Calculated properties

[HSE06] Na₄CaSb₂ (No. 166): calculated smallest direct gap = 1.344 eV, hole effective mass mh* harmonically averaged over directions = 0.474 m₀
[DSH] CsAcSeTe (No. 160), under uniaxial strain of -2.4% in the [0001] direction: calculated smallest direct gap = 3.757 eV
[HSE06] K2TaSCl5 (I4mm): calculated smallest direct gap = 3.308 eV
[HSE06] ThOsH₆ (No. 166), under 4 GPa: calculated smallest direct gap = 3.707 eV
[HISS] WMo₂Se₂Te₄ (No. 156), (0001) in-plane biaxial strain of +2%: calculated smallest direct gap = 0.600 eV
[HSE06] Na₂LiInBr₂Cl₄ (No. 1), under uniaxial strain of -0.8% in the [100] direction: calculated smallest direct gap = 4.674 eV
[HSE12+SOC] In₂GaP₂As (No. 8), using the In₂GaP₂Sb cell parameters: calculated smallest direct gap = 0.896 eV
[HSE06+D3] YHBr₂ (No. 194), (0001) in-plane biaxial strain of +1.2%: calculated smallest direct gap = 4.677 eV, energy relative to the unstrained structure = 2.233 meV/atom, mean in-plane stress (negative in compression) = 1.335 GPa
[BEEF-vdW] ordered RuAl₀.₇₅In₂.₂₅ (No. 1), ε_biax = +2.4% in the (001) plane, all other strains zero (remark: doubtful: the gap is so narrow that the bands may be crossed or inverted): calculated smallest direct gap = 0.532 eV
[DD-r2SCANH+SOC] ordered MgSe₀.₂₅Te₀.₇₅ (No. 160), using the Mg₄STe₃ cell parameters: calculated smallest direct gap = 3.404 eV
[HISS] orthorhombic perovskite lanthanum gallate, (001) in-plane biaxial strain of -1.5%: calculated smallest direct gap = 6.211 eV [measured: unstrained LaGaO3 (Pnma): band gap 4.4 eV]
[HSE06] Sr2Hf3S8 (C2/m): calculated smallest direct gap = 2.723 eV
[HSE06] SrGeNb₂O₈ (No. 12), ε_biax = -3% in the (001) plane, all other strains zero: calculated smallest direct gap = 5.873 eV, energy relative to the unstrained structure = 14.54 meV/atom, mean in-plane stress (negative in compression) = -5.202 GPa
[DD-PBE0] ferroelectric lithium tantalate, under uniaxial strain of +3% in the [0001] direction: calculated smallest direct gap = 5.759 eV [measured: unstrained LiTaO3 (R3c): smallest direct gap 4.9 eV (298 K)]
[MS1] BeHF (No. 24): calculated smallest direct gap = 7.006 eV
[HSE06] Ag₂CdGeSeSTe₂ (No. 8): calculated smallest direct gap = 0.578 eV
[LDA (VWN)] K2LiTlCl6 (Fm-3m): calculated smallest direct gap = 1.494 eV
[HISS] CGe₂Si₅ (No. 121): calculated smallest direct gap = 1.182 eV
[HSE06] Mg₄ZnS₃Se₂ (No. 160), ε_biax = +1% in the (0001) plane, all other strains zero: calculated smallest direct gap = 3.190 eV
[HSE06+D3] cyanogen (C₂N₂) (No. 61), under 1 GPa: calculated smallest direct gap = 6.000 eV
[HSE06] Al₂B₄N₃P₃ (No. 21): calculated smallest direct gap = 1.423 eV
[DD-RSH-CAM+SOC] tetragonal yttrium niobate, under uniaxial strain of -0.75% in the [001] direction: calculated smallest direct gap = 6.938 eV [measured: unstrained YNbO4 (C2/c): band gap 4.1 eV (powder, absorption edge and luminescence excitation)]
[PBEsol] ScNaSe2 (R3m), on the lattice of ScAgSe2: calculated smallest direct gap = 2.044 eV
[HSE06] 4H-silicon carbide, under 10 GPa: calculated smallest direct gap = 4.435 eV [measured: SiC (3C, F-43m) at ambient pressure: smallest direct gap 6.0 eV (298 K)]
[rVV10] ordered Hf₀.₂Ti₀.₈S₂ (No. 12), ε_biax = +1.6% in the (001) plane, all other strains zero: calculated smallest direct gap = 0.294 eV
[HSE06] BeZn₃Te₄ (No. 121), ε_biax = +2% in the (001) plane, all other strains zero: calculated smallest direct gap = 2.486 eV
[PBE0-1/3] LiTaSe2 (P-6m2): calculated smallest direct gap = 2.882 eV
[HSE06+D3] nitrous oxide (N₂O) (No. 62): calculated smallest direct gap = 7.727 eV
[LDA] trigonal selenium, under 4 GPa: calculated smallest direct gap = 0.293 eV [measured: Se (P3221) at ambient pressure: smallest direct gap 1.95 eV (at an unstated temperature)]
[DD-RSH-CAM] lithium triniobate (LiNb₃O₈) (No. 8), under 2 GPa: calculated smallest direct gap = 5.132 eV [measured: LiNb3O8 (P21/c) at ambient pressure: band gap 3.76 eV (powder, diffuse reflectance)]
[PBEsol] ordered GaP₀.₄As₀.₆ (No. 119): calculated smallest direct gap = 0.905 eV [measured: GaP0.4As0.6 (alloy, F-43m): band gap 1.91 eV (300 K)]
[evGW0@r2SCAN] silver diphosphide (AgP₂) (No. 14), (100) in-plane biaxial strain of +2%: calculated smallest direct gap = 1.299 eV